Simulation summary

CdHgTe2 (P3m1, no. 156) | GGA-PBEsol | volume 34.5 Å³/atom
GaInO3 (R-3, no. 148) | MACE-MPA-0 (machine-learned potential) | volume 11.5 Å³/atom; vs measured: GaInO3 (P63/mmc): volume = 11.42 Å³/atom (diffraction)
N2NbTa (P-6m2, no. 187) | GGA-PBE | volume 10.7 Å³/atom
AgBiS (Pnma, no. 62) | PET-OMat-S (machine-learned potential) | volume 29.0 Å³/atom
bcc K | WC (remark: doubtful: the pseudopotential, basis or grid may have caused an error) | volume 63.5 Å³/atom; vs measured: volume = 75.62 Å³/atom (diffraction)
InN3Y2 (P4/mmm, no. 123) | MACE-MPA-0+D3(BJ) (machine-learned potential) | volume 14.0 Å³/atom
Cu2GaInO4 (P-3m1, no. 164) | PBE+D3 | volume 12.7 Å³/atom
PdPtSr (Imma, no. 74) | PET-OMat-S (machine-learned potential) | volume 20.6 Å³/atom
AlGaInO6Sc (Cm, no. 8) | GGA-PBE | volume 12.2 Å³/atom
EuTe (Fm-3m) | GGA-PBEsol | volume 32.4 Å³/atom; vs measured: volume = 35.68 Å³/atom (diffraction)
KO3RbSn2 (R-3m, no. 166) | GGA-PBE | volume 23.5 Å³/atom
LiNbS3 (R3c, no. 161) | GGA-PBE | volume 19.6 Å³/atom